Relaxed structures from a DFT study of Ru on Cd's site in CdS (P63mc)

They can include metastable forms and reference structures, such as a clean host or a free molecule. Learned potentials proposed many of the starting structures, and made any amorphous part.

A periodic cell (23 Cd, 1 Ru and 24 S atoms, charge +3, net moment 1 μB), relaxed in DD-RSH-CAM with forces of up to 0.18 eV/Å left:
48
Lattice="8.2872 0 -6.7361 -4.1436 7.1769 -6.7361 4.1436 7.1769 6.7361" pbc="T T T"
Cd 2.009 8.32 -10.121
S 4.115 4.774 -7.577
S 2.05 8.39 -7.611
S 6.189 8.37 -7.602
Ru 8.272 2.393 -6.736
Cd 4.059 2.459 -6.653
Cd 2.052 5.999 -6.72
Cd 6.101 6.008 -6.728
Cd 8.268 9.549 -6.706
Cd 4.125 9.579 -6.708
Cd 6.217 13.056 -6.716
S 8.279 2.395 -4.552
S 2.052 5.999 -4.18
S 6.207 5.986 -4.231
S -0.002 9.583 -4.235
S 4.143 9.583 -4.192
S 8.292 9.551 -4.168
S 6.216 13.158 -4.224
S 4.135 2.412 -4.139
S -2.078 5.973 -4.137
Cd 0.024 4.75 -3.466
Cd 4.135 4.832 -3.378
Cd 8.269 4.895 -3.38
Cd -1.968 8.345 -3.365
Cd 2.079 8.391 -3.37
Cd 6.202 8.381 -3.367
Cd 8.256 11.941 -3.371
Cd 0.031 11.951 -3.359
Cd 4.146 11.964 -3.355
S 8.278 4.792 -0.873
S 4.14 4.805 -0.849
S 2.027 8.335 -0.831
S 6.252 8.363 -0.827
S -0.014 11.948 -0.832
S 4.111 12.011 -0.819
S 1.765 1.337 -0.689
S -0.032 4.45 -0.719
S 10.622 8.562 -0.729
Cd 4.135 9.571 -0.089
Cd 4.198 2.469 0.004
Cd 6.212 5.986 0.032
Cd 2.168 6.013 0.069
Cd 2.025 13.058 0.081
S 4.138 9.57 2.478
S 2.088 5.98 2.578
S 6.222 6 2.574
Cd 2.095 8.399 3.283
Cd 6.179 8.391 3.272

A periodic cell (23 Cd, 1 Ru and 24 S atoms, charge +2), relaxed in DD-RSH-CAM:
48
Lattice="8.2872 0 -6.7361 -4.1436 7.1769 -6.7361 4.1436 7.1769 6.7361" pbc="T T T"
S 4.1 4.785 -7.568
S 2.038 8.402 -7.605
S 6.186 8.361 -7.613
Cd 4.107 2.443 -6.67
Ru 8.263 2.398 -6.741
Cd 2.038 6.007 -6.721
Cd 6.137 5.982 -6.746
Cd 8.265 9.543 -6.72
Cd 4.126 9.581 -6.715
Cd 6.225 13.114 -6.733
S 8.272 2.402 -4.504
S 2.039 5.993 -4.177
S 6.2 5.993 -4.232
S -0.003 9.586 -4.217
S 4.137 9.587 -4.19
S 8.293 9.557 -4.176
S 6.214 13.166 -4.22
S 4.117 2.406 -4.145
S -2.075 5.976 -4.136
Cd 6.172 1.174 -3.395
Cd 0.007 4.747 -3.405
Cd 4.13 4.824 -3.377
Cd 8.261 4.847 -3.399
Cd -2.036 8.377 -3.402
Cd 2.07 8.387 -3.363
Cd 6.205 8.383 -3.368
Cd 8.259 11.949 -3.366
Cd 0.023 11.962 -3.357
Cd 4.139 11.979 -3.361
S 8.288 4.798 -0.874
S 4.138 4.803 -0.841
S 2.034 8.323 -0.823
S 6.254 8.375 -0.827
S -0.011 11.946 -0.825
S 4.094 12.015 -0.821
S 1.799 1.334 -0.715
S -0.008 4.504 -0.727
S 10.576 8.525 -0.726
Cd 4.132 9.574 -0.082
Cd 4.148 2.451 0.007
Cd 6.213 5.99 0.023
Cd 2.117 5.972 0.066
Cd 2.015 13.111 0.077
S 4.134 9.576 2.477
S 2.077 5.994 2.589
S 6.215 6.013 2.565
Cd 2.096 8.409 3.329
Cd 6.161 8.398 3.341

A periodic cell (23 Cd, 1 Ru and 24 S atoms, charge +1, net moment 1 μB), relaxed in DD-RSH-CAM:
48
Lattice="8.2872 0 -6.7361 -4.1436 7.1769 -6.7361 4.1436 7.1769 6.7361" pbc="T T T"
S 6.174 8.408 -7.652
S 4.102 4.782 -7.571
S 2.062 8.394 -7.633
Cd 4.197 2.415 -6.694
Cd 2.042 6.004 -6.729
Cd 6.115 6.048 -6.745
Cd 8.271 9.525 -6.731
Cd 4.122 9.609 -6.736
S 8.291 2.439 -4.529
S 4.132 2.395 -4.157
S -2.065 5.967 -4.156
S 2.032 5.992 -4.183
S 6.184 6.009 -4.216
S 8.319 9.549 -4.183
S 0.007 9.566 -4.244
S 4.151 9.582 -4.206
S 6.231 13.173 -4.245
Cd -2.084 8.395 -3.459
Cd 6.247 1.211 -3.441
Cd 4.12 4.812 -3.375
Cd 8.264 4.81 -3.44
Cd 2.08 8.388 -3.365
Cd 6.223 8.393 -3.355
Cd 0.023 11.943 -3.378
Cd 4.162 11.981 -3.388
Cd 8.271 11.95 -3.374
Cd 0 4.772 -3.304
S 8.306 4.818 -0.897
S 4.143 11.952 -0.851
S 4.104 4.771 -0.833
S 2.068 8.331 -0.823
S 6.289 8.366 -0.818
S 0.001 11.918 -0.841
S 1.896 1.157 -0.744
S -0.091 4.662 -0.692
S 10.61 8.521 -0.728
Ru 0.079 2.44 -0.084
Cd 4.109 2.369 -0.041
Cd 6.202 5.958 -0.02
Cd 10.397 5.996 -0.044
Cd 4.172 9.545 -0.036
Cd 2.067 13.054 0.047
Cd 2.059 5.963 0.057
S 6.222 5.983 2.525
S 4.177 9.594 2.516
S 2.089 6.011 2.592
Cd 2.132 8.417 3.389
Cd 6.201 8.354 3.38

A periodic cell (23 Cd, 1 Ru and 24 S atoms, charge -1, net moment 3 μB), relaxed in DD-RSH-CAM:
48
Lattice="8.2872 0 -6.7361 -4.1436 7.1769 -6.7361 4.1436 7.1769 6.7361" pbc="T T T"
Cd 4.155 4.799 -10.119
Cd 6.183 8.401 -10.118
S 4.133 4.775 -7.576
S 2.059 8.37 -7.568
S 6.21 8.358 -7.566
Cd 6.253 5.936 -6.77
Cd -2.084 6.032 -6.753
Ru 8.278 2.381 -6.738
Cd 2.065 5.97 -6.749
Cd 4.138 9.558 -6.739
S 8.294 2.396 -4.251
S 4.146 2.388 -4.204
S -2.053 5.989 -4.202
S 2.079 5.981 -4.208
S 6.227 5.982 -4.212
S 0.005 9.575 -4.203
S 4.153 9.574 -4.196
S 8.302 9.576 -4.209
S 6.219 13.166 -4.208
Cd 6.261 1.226 -3.385
Cd 8.298 4.742 -3.383
Cd 4.159 4.781 -3.38
Cd 2.071 8.374 -3.379
Cd 6.237 8.368 -3.384
Cd 4.151 11.979 -3.378
Cd 2.075 1.213 -3.323
Cd 0.006 4.782 -3.331
Cd 10.379 8.382 -3.33
S 2.009 1.226 -0.814
S -0.002 4.708 -0.822
S 4.138 4.781 -0.837
S 8.283 4.777 -0.83
S 2.065 8.355 -0.841
S 6.213 8.369 -0.845
S 10.402 8.4 -0.82
S -0.006 11.957 -0.834
S 4.125 11.96 -0.84
Cd 4.092 2.365 -0.024
Cd 2.021 5.942 -0.017
Cd 6.205 5.973 -0.009
Cd 10.351 6.027 -0.031
Cd 8.321 9.536 -0.02
Cd -0.004 9.566 -0.014
Cd 4.135 9.562 -0.012
S 2.072 5.994 2.534
S 6.218 5.995 2.532
S 4.152 9.575 2.511
Cd 4.142 4.793 3.36

A periodic cell (23 Cd, 1 Ru and 24 S atoms, charge -2), relaxed in DD-RSH-CAM:
48
Lattice="8.2872 0 -6.7361 -4.1436 7.1769 -6.7361 4.1436 7.1769 6.7361" pbc="T T T"
Cd 4.174 4.844 -10.116
S 4.107 4.794 -7.576
S 2.018 8.404 -7.63
S 6.216 8.307 -7.511
Cd 6.282 5.861 -6.752
Cd -2.069 6.084 -6.757
Cd 4.113 9.568 -6.77
Cd 2.027 6.005 -6.748
Ru 8.005 2.215 -6.423
S 6.275 13.244 -4.262
S 4.153 2.356 -4.214
S 8.525 2.512 -4.168
S -1.998 5.981 -4.18
S 2.029 5.959 -4.189
S 6.224 5.973 -4.187
S 0.079 9.579 -4.236
S 4.163 9.599 -4.214
S 8.302 9.623 -4.241
Cd 6.366 1.322 -3.472
Cd 4.131 4.762 -3.396
Cd 2.114 8.357 -3.369
Cd 6.247 8.387 -3.425
Cd 4.19 12.036 -3.438
Cd 8.336 4.866 -3.297
Cd -1.944 8.364 -3.306
Cd 2.044 1.23 -3.189
Cd -0.013 4.7 -3.2
S 10.461 8.475 -0.999
S 6.257 8.355 -0.886
S 0.022 11.954 -0.87
S 4.109 11.978 -0.894
S 4.09 4.74 -0.848
S 8.304 4.84 -0.766
S 2.052 8.26 -0.83
S 1.657 1.343 -0.652
S -0.097 4.319 -0.665
Cd 3.962 2.292 -0.063
Cd 10.425 6.102 -0.087
Cd 4.148 9.552 -0.105
Cd 1.896 5.796 -0.044
Cd 6.143 5.971 -0.006
Cd 8.354 9.548 -0.042
Cd 0.012 9.563 -0.045
S 4.227 9.597 2.423
S 2.097 6.016 2.497
S 6.229 6.047 2.535
Cd 2.141 8.435 3.226
Cd 4.168 4.8 3.325

A periodic cell (23 Cd, 1 Ru and 24 S atoms, charge -2, net moment 2 μB), relaxed in DD-RSH-CAM:
48
Lattice="8.2872 0 -6.7361 -4.1436 7.1769 -6.7361 4.1436 7.1769 6.7361" pbc="T T T"
Cd 4.167 4.802 -10.109
Cd 6.192 8.398 -10.123
S 4.133 4.773 -7.569
S 2.048 8.361 -7.577
S 6.203 8.354 -7.57
Cd 6.246 5.936 -6.755
Cd -2.086 6.018 -6.758
Cd 2.051 5.962 -6.753
Cd 4.125 9.555 -6.765
Ru 8.271 2.376 -6.731
Cd 8.273 9.56 -6.749
S 4.151 2.396 -4.213
S 8.299 2.4 -4.244
S -2.047 5.991 -4.209
S 2.083 5.983 -4.213
S 6.233 5.986 -4.204
S 0.013 9.575 -4.204
S 4.155 9.576 -4.216
S 8.313 9.581 -4.208
S 6.231 13.168 -4.205
Cd 6.253 1.227 -3.39
Cd 4.161 4.787 -3.374
Cd 8.311 4.752 -3.386
Cd 2.085 8.379 -3.38
Cd 6.237 8.384 -3.39
Cd 4.156 11.975 -3.388
Cd 2.086 1.213 -3.32
Cd 0.015 4.791 -3.325
S 2.008 1.212 -0.814
S -0.01 4.718 -0.817
S 4.125 4.77 -0.834
S 8.278 4.78 -0.834
S 2.061 8.356 -0.84
S 6.202 8.368 -0.848
S 10.391 8.393 -0.812
S 4.122 11.943 -0.847
S -0.012 11.955 -0.835
Cd 4.084 2.359 -0.017
Cd 2.019 5.945 -0.009
Cd 6.197 5.973 -0.018
Cd 10.349 6.016 -0.021
Cd 8.307 9.535 -0.023
Cd 4.127 9.555 0.001
S 2.082 6.006 2.534
S 6.223 5.998 2.526
S 4.165 9.583 2.525
Cd 4.152 4.797 3.358
Cd 2.104 8.392 3.421

A periodic cell (23 Cd, 1 Ru and 24 S atoms, charge -4), relaxed in DD-RSH-CAM with forces of up to 0.18 eV/Å left:
48
Lattice="8.2872 0 -6.7361 -4.1436 7.1769 -6.7361 4.1436 7.1769 6.7361" pbc="T T T"
Cd 4.212 4.795 -10.074
S 1.982 8.422 -7.777
S 4.174 4.769 -7.553
S 6.226 8.331 -7.561
S 7.94 3.877 -7.088
Cd 4.072 9.527 -6.869
Cd 6.426 5.875 -6.789
Cd 2.132 6.071 -6.824
Cd 6.252 13.041 -6.807
Cd 4.946 2.52 -6.409
Ru 7.61 1.865 -6.205
S 2.097 6.089 -4.304
S 0.108 9.578 -4.29
S 4.218 9.632 -4.281
S 8.303 9.611 -4.311
S 6.275 13.157 -4.256
S -1.981 5.924 -4.191
S 6.183 6.053 -4.16
S 8.494 2.455 -4.07
S 3.83 2.446 -3.93
Cd 6.169 1.395 -3.79
Cd 4.131 12.046 -3.461
Cd 8.316 4.86 -3.434
Cd -1.942 8.329 -3.399
Cd 2.169 8.419 -3.354
Cd 4.083 4.865 -3.301
Cd 6.286 8.436 -3.292
Cd 1.767 1.279 -3.044
Cd 0.08 4.976 -2.798
S 10.498 8.058 -1.205
S 0.045 11.858 -0.959
S 4.166 12.042 -0.918
S 4.094 4.847 -0.753
S 8.218 4.792 -0.842
S 2.284 8.413 -0.831
S 6.501 8.522 -0.775
S 1.675 1.239 -0.523
Cd 1.594 5.772 -0.383
Cd 3.962 2.343 -0.158
Cd 0.103 9.467 -0.122
Cd 6.17 6.132 -0.031
Cd 4.376 9.65 -0.002
Cd 2.055 13.16 -0.008
S 2.043 5.998 2.257
S 6.172 6.105 2.549
S 4.148 9.831 2.506
Cd 2.175 8.397 3.08
Cd 4.062 4.82 3.206

A periodic cell (23 Cd, 1 Ru and 24 S atoms, charge -3, net moment 1 μB), relaxed in DD-RSH-CAM with forces of up to 0.11 eV/Å left:
48
Lattice="8.2872 0 -6.7361 -4.1436 7.1769 -6.7361 4.1436 7.1769 6.7361" pbc="T T T"
Cd 4.166 4.82 -10.094
S 2.018 8.376 -7.849
S 4.11 4.787 -7.557
S 6.243 8.279 -7.508
Cd 4.074 9.524 -6.927
Cd -2.128 6.069 -6.766
Cd 2.02 6.057 -6.835
Cd 6.291 5.837 -6.735
Ru 7.974 2.209 -6.072
S 2.058 5.975 -4.265
S 0.125 9.559 -4.296
S 4.152 9.572 -4.324
S 4.05 2.373 -4.202
S -2.01 5.945 -4.202
S 6.213 5.996 -4.181
S 8.329 9.592 -4.2
S 6.214 13.113 -4.2
Cd 6.403 1.336 -3.907
S 8.685 2.618 -3.931
Cd 4.13 4.763 -3.397
Cd 2.146 8.35 -3.39
Cd 6.219 8.415 -3.431
Cd 4.114 11.957 -3.43
Cd 8.348 4.977 -3.272
Cd -1.864 8.31 -3.323
Cd 2.021 1.205 -3.201
Cd 0.039 4.752 -3.237
S 2.055 8.291 -0.854
S 6.196 8.388 -0.887
S -0.016 11.926 -0.866
S 4.079 11.973 -0.88
S 4.1 4.755 -0.847
S 10.425 8.437 -0.817
S 1.802 1.284 -0.703
S -0.052 4.467 -0.738
S 8.276 4.84 -0.74
Cd 4.058 2.278 -0.137
Cd 4.111 9.569 -0.057
Cd 1.927 5.839 -0.034
Cd 6.146 6.003 -0.005
Cd 10.404 6.071 -0.003
Cd 0.007 9.544 -0.005
Cd 8.323 9.539 -0.009
S 6.183 6.018 2.541
S 2.123 6.097 2.503
S 4.192 9.607 2.464
Cd 4.114 4.756 3.319
Cd 2.162 8.465 3.42

A periodic cell (23 Cd, 1 Ru and 24 S atoms, charge -3, net moment 3 μB), relaxed in DD-RSH-CAM with forces of up to 0.20 eV/Å left:
48
Lattice="8.2872 0 -6.7361 -4.1436 7.1769 -6.7361 4.1436 7.1769 6.7361" pbc="T T T"
Cd 4.182 4.81 -10.111
S 4.113 4.766 -7.57
S 6.183 8.345 -7.581
S 2.033 8.352 -7.601
Ru 8.245 2.358 -6.773
Cd 6.222 5.934 -6.755
Cd 2.034 5.959 -6.753
Cd 4.104 9.55 -6.768
Cd 8.248 9.542 -6.741
S 8.33 2.419 -4.271
S 4.165 2.408 -4.204
S -2.034 6.005 -4.206
S 2.099 6.005 -4.215
S 6.249 6 -4.206
S 0.035 9.585 -4.212
S 4.174 9.582 -4.222
S 8.327 9.584 -4.202
S 6.242 13.174 -4.205
Cd 6.293 1.248 -3.419
Cd 4.174 4.805 -3.375
Cd 8.327 4.76 -3.397
Cd -2.075 8.422 -3.398
Cd 2.106 8.397 -3.36
Cd 6.25 8.394 -3.371
Cd 4.176 11.98 -3.376
Cd 2.108 1.212 -3.329
Cd 0.035 4.818 -3.322
S 1.996 1.196 -0.825
S -0.031 4.707 -0.818
S 4.099 4.758 -0.836
S 8.263 4.775 -0.845
S 2.043 8.34 -0.827
S 6.186 8.356 -0.835
S 10.374 8.384 -0.791
S -0.026 11.937 -0.833
S 4.103 11.932 -0.84
Cd 4.071 2.343 -0.023
Cd 1.994 5.926 0.003
Cd 6.175 5.952 -0.02
Cd 10.333 6.004 -0.021
Cd 4.107 9.543 0.02
Cd 8.291 9.529 -0.011
Cd 2.04 13.18 -0.015
S 2.104 6.014 2.543
S 6.246 6 2.52
S 4.179 9.598 2.539
Cd 4.176 4.804 3.365
Cd 2.117 8.4 3.429

A periodic cell (23 Cd, 1 Ru and 24 S atoms, net moment 2 μB), relaxed in DD-RSH-CAM:
48
Lattice="8.2872 0 -6.7361 -4.1436 7.1769 -6.7361 4.1436 7.1769 6.7361" pbc="T T T"
Cd 4.135 4.806 -10.111
S 4.083 4.782 -7.569
S 2.057 8.389 -7.613
S 6.187 8.36 -7.582
Cd 4.191 2.383 -6.751
Ru 8.255 2.364 -6.711
Cd 2.029 5.998 -6.723
Cd 6.147 5.974 -6.729
Cd 4.125 9.588 -6.737
S 8.414 2.48 -4.32
S 6.246 13.217 -4.253
S 4.159 2.375 -4.197
S -2.046 5.968 -4.162
S 2.037 5.971 -4.174
S 6.197 5.989 -4.189
S 0.046 9.57 -4.215
S 4.155 9.591 -4.198
S 8.291 9.59 -4.22
Cd 6.317 1.268 -3.436
Cd 4.129 4.775 -3.379
Cd 8.295 4.826 -3.365
Cd -2.029 8.383 -3.387
Cd 2.1 8.368 -3.354
Cd 6.229 8.385 -3.38
Cd 0.026 11.961 -3.383
Cd 4.181 12.007 -3.404
Cd 2.075 1.191 -3.3
Cd -0.01 4.738 -3.28
S 10.485 8.482 -0.913
S 4.132 11.947 -0.861
S 4.102 4.751 -0.833
S 8.296 4.818 -0.828
S 2.06 8.306 -0.813
S 6.251 8.359 -0.844
S -0.005 11.936 -0.845
S 1.925 1.16 -0.741
S -0.121 4.618 -0.715
Cd 10.392 6.058 -0.07
Cd 4.079 2.341 -0.021
Cd 1.992 5.889 0.005
Cd 6.176 5.964 -0.012
Cd -0.014 9.545 -0.023
Cd 4.157 9.543 -0.04
Cd 2.068 13.101 0.031
S 2.092 5.994 2.539
S 6.228 5.999 2.529
S 4.194 9.578 2.497
Cd 2.102 8.407 3.281

A periodic cell (23 Cd, 1 Ru and 24 S atoms, net moment 4 μB), relaxed in DD-RSH-CAM:
48
Lattice="8.2872 0 -6.7361 -4.1436 7.1769 -6.7361 4.1436 7.1769 6.7361" pbc="T T T"
Cd 4.143 4.798 -10.11
S 4.114 4.769 -7.571
S 2.054 8.37 -7.577
S 6.201 8.365 -7.575
Ru 8.278 2.381 -6.731
Cd 2.047 5.978 -6.73
Cd 6.184 5.969 -6.748
Cd 4.13 9.572 -6.741
S 8.318 2.413 -4.251
S 4.156 2.39 -4.2
S -2.055 5.978 -4.19
S 2.064 5.985 -4.19
S 6.215 5.982 -4.209
S 0.013 9.57 -4.207
S 4.159 9.583 -4.202
S 8.301 9.583 -4.21
S 6.231 13.182 -4.224
Cd 6.256 1.223 -3.386
Cd 4.141 4.784 -3.377
Cd 8.295 4.799 -3.375
Cd -2.055 8.381 -3.379
Cd 2.091 8.38 -3.364
Cd 6.234 8.378 -3.387
Cd 4.165 11.989 -3.392
Cd 2.085 1.2 -3.348
Cd 0.005 4.771 -3.336
S 10.409 8.404 -0.852
S 2.004 1.188 -0.807
S -0.032 4.727 -0.79
S 4.123 4.767 -0.834
S 8.285 4.787 -0.837
S 2.067 8.349 -0.827
S 6.223 8.365 -0.846
S -0.013 11.949 -0.842
S 4.13 11.957 -0.848
Cd 4.111 2.368 -0.015
Cd 2.042 5.948 -0.003
Cd 6.195 5.971 -0.015
Cd 10.361 6.005 -0.034
Cd -0.01 9.555 -0.015
Cd 4.148 9.559 -0.023
Cd 8.301 9.551 -0.005
Cd 2.059 13.135 0.007
S 2.083 5.987 2.537
S 6.222 5.995 2.525
S 4.169 9.577 2.519
Cd 2.093 8.392 3.338
Cd 4.159 4.785 3.355

A periodic cell (24 Cd and 24 S atoms), relaxed in DD-RSH-CAM with forces of up to 0.15 eV/Å left:
48
Lattice="8.2872 0 -6.7361 -4.1436 7.1769 -6.7361 4.1436 7.1769 6.7361" pbc="T T T"
S 4.138 4.766 -7.585
S 2.078 8.358 -7.582
S 6.213 8.358 -7.58
Cd 2.072 5.965 -6.755
Cd 6.212 5.96 -6.76
Cd 4.148 9.559 -6.754
Cd 0.002 9.546 -6.743
S 4.149 2.394 -4.241
S 8.3 2.393 -4.216
S -2.07 5.982 -4.221
S 2.084 5.979 -4.216
S 6.223 5.977 -4.223
S 0.011 9.568 -4.206
S 4.149 9.568 -4.216
S 8.3 9.561 -4.209
S 6.223 13.146 -4.216
Cd 2.096 1.223 -3.384
Cd 6.229 1.188 -3.39
Cd 0.001 4.788 -3.393
Cd 4.152 4.78 -3.395
Cd 8.292 4.786 -3.383
Cd -2.065 8.371 -3.385
Cd 2.083 8.37 -3.376
Cd 6.223 8.369 -3.397
Cd 4.144 11.963 -3.393
Cd 8.291 11.958 -3.385
S -0.002 4.774 -0.854
S 4.138 4.759 -0.854
S 6.201 8.346 -0.861
S 10.364 8.363 -0.853
S 4.143 11.946 -0.852
S 2.073 1.186 -0.848
S 8.285 4.777 -0.847
S 2.068 8.361 -0.839
S -0.006 11.948 -0.849
Cd 0.001 2.389 -0.02
Cd 2.073 5.964 -0.016
Cd 6.203 5.957 -0.018
Cd 10.359 5.97 -0.019
Cd 8.27 9.537 -0.042
Cd -0.005 9.556 -0.012
Cd 4.14 9.557 -0.016
Cd 2.069 13.141 -0.027
S 2.079 5.978 2.519
S 6.218 5.987 2.517
S 4.153 9.571 2.517
Cd 4.151 4.789 3.348
Cd 2.092 8.369 3.346
